Simulation summary

Crystal & Symmetry & Case & Functional & Remark & Result & expt. \\
\hline
Ca2CrRe2O12 & C2/c & - & r2SCAN meta-GGA & - & density 4.88 g/cm³; energy above competing phases 35 meV/atom; cohesive energy 5.60 eV/atom & - \\
CuBe6AlSe8 & F-43m & - & HSE06 hybrid DFT & - & formation energy -0.85 eV/atom & - \\
Cd3Zn5Br16 & C2 & (110) surface plane & r2SCAN meta-GGA & - & surface energy 0.15 J/m2 & - \\
Si13F42 & Pm & - & HSE06 hybrid DFT & - & volume 20.0 Å³/atom & - \\
KBaMg2GeBi & Pmma & temperature: 300 & Boltzmann equation in PET-MAD, on a structure that the potential relaxed and DFT didn't & - & mean lattice thermal conductivity at 300 K by the Boltzmann equation in a learned potential 1.86 W/(m K); lattice thermal conductivity in its best direction at 300 K by the Boltzmann equation in a learned potential 2.34 W/(m K); lattice thermal conductivity in its worst direction at 300 K by the Boltzmann equation in a learned potential 1.15 W/(m K); ratio of the best direction's lattice thermal conductivity to the worst's at 300 K by the Boltzmann equation in a learned potential 2.04; mean lattice thermal conductivity with one isotope of each element at 300 K by the Boltzmann equation in a learned potential 1.89 W/(m K); mean width of the phonons, as a share of their frequency, at 300 K by the Boltzmann equation in a learned potential 1.77 % & - \\
MoAs2Te2 & P6_3/mmc & - & r2SCAN+rVV10 & - & calculated band gap 0.74 eV & - \\
Mg8AlO & P3m1 & - & r2SCAN meta-GGA & - & formation energy -0.49 eV/atom & - \\
AuGa & Pnma & (011) surface plane & r2SCAN+rVV10 & - & surface energy 1.03 J/m2 & - \\
W2Tc5Ge2 & I4/mmm & - & r2SCAN meta-GGA & - & volume 14.5 Å³/atom & - \\
Y3Cu8MgO16 & P1 & - & HSE06 hybrid DFT & - & volume 10.6 Å³/atom & - \\
La6MgIn & Fm-3m & - & PBEsol with the coupling to phonons & - & Sommerfeld coefficient γ 49.54 mJ/(mol K²) & - \\
AgBiS2 & C2/c & - & r2SCAN meta-GGA & - & magnetic moment 0.00 μB/atom & - \\
MoTc2Si & P4_2/mmc & (112) surface plane & r2SCAN meta-GGA & - & work function 4.39 eV & - \\
Sc5HfN5 & C2/m & - & r2SCAN meta-GGA & - & bulk modulus 193 GPa & - \\
Zr5Te3I & Cm & - & r2SCAN meta-GGA & - & formation energy -0.84 eV/atom & - \\
scandium aluminate & R-3 & - & HSE06 hybrid DFT & - & volume 10.0 Å³/atom & ScAlO3 (Pnma): volume 9.30 Å³/atom (293 K, diffraction) \\
LiInSeS & F-43m & - & HSE06 hybrid DFT & - & calculated least direct gap 1.97 eV & - \\
Sn2SiS4 & P2_1 & - & HSE06, on the structure from r2SCAN+rVV10 & - & electronic permittivity in HSE06 7.20 & - \\
NaLiSi12C12 & P3m1 & - & r2SCAN meta-GGA & - & formation energy -0.23 eV/atom & - \\
Pd7Ga2O10 & C2/m & - & Meep, on r2SCAN & - & wire grid's extinction ratio at 193 nm 30.2 dB; wire grid's transmittance at 193 nm 27 % & - \\
ilmenite-type CuVO3 & R-3 & - & r2SCAN+U with independent particles and r2SCAN+U's gap, where absorption reaches 1 per μm & by direct transitions alone, 0.05 eV above the indirect gap & photon energy at which absorption reaches 1 per μm 0.78 eV & - \\
Cu2MnIn & Fm-3m & - & r2SCAN meta-GGA & - & density 8.39 g/cm³; energy above competing phases 25 meV/atom; cohesive energy 3.41 eV/atom; states at Fermi level 0.34 per eV per atom & density 8.24 g/cm³ (Heusler) \\
LiAl3SiAs2 & P3m1 & temperature: 300, carriers: holes, doping: 19 & r2SCAN meta-GGA & - & mobility of holes at 300 K by AMSET along the second-best axis 329 cm²/(V s); share of polar phonons in the pure crystal's scattering of holes at 300 K 78 %; rate at which polar phonons scatter holes in the pure crystal at 300 K 13.6 per ps; mobility with 10¹⁹ holes per cm³ at 300 K by AMSET 113 cm²/(V s); conductivity with 10¹⁹ holes per cm³ at 300 K by AMSET 181 S/cm; peak power factor with holes at 300 K by AMSET along the best axis 43.3 μW/(cm K²) & - \\
ErNiZnSi2 & I-4m2 & - & r2SCAN meta-GGA & - & formation energy -0.67 eV/atom & - \\
Pb4Cu2Se4S & Cm & spin-unpolarized & r2SCAN meta-GGA & - & calculated least direct gap 0.39 eV & - \\
LiGaN & P-3m1 & - & HSE06 hybrid DFT & - & calculated least direct gap 2.83 eV & - \\
Mo2Tc & P42/mmc & - & r2SCAN+rVV10 & - & formation energy 0.04 eV/atom & - \\
Ca7Nb8O24 & Pm & - & r2SCAN meta-GGA & - & bulk modulus 173 GPa & - \\
Be2GeO4 & I-42m & - & r2SCAN meta-GGA & - & density 4.05 g/cm³; energy above competing phases 113 meV/atom; cohesive energy 5.64 eV/atom & Be2GeO4 (R-3): density 3.868 g/cm³ \\
MnFeSi2 & P2_1 & - & r2SCAN meta-GGA & - & shear modulus 119 GPa; Young's modulus 295 GPa & - \\
Ba2Ca2Zn3As3F5 & P4/nmm & - & r2SCAN meta-GGA & - & bulk modulus 63 GPa & - \\
Ca2MnO4 & I4/mmm & - & a learned potential, harmonic, on a structure that the potential relaxed and DFT didn't & - & lowest optical phonon at Γ (negative if imaginary) by a learned potential 164 cm⁻¹; highest phonon at Γ without the LO shift by a learned potential 626 cm⁻¹; lowest phonon among the waves that double the cell (negative if imaginary) by a learned potential -145 cm⁻¹; most imaginary phonon (negative, or 0 if there is none) by a learned potential -145 cm⁻¹; top of the phonon spectrum by a learned potential 895 cm⁻¹ & - \\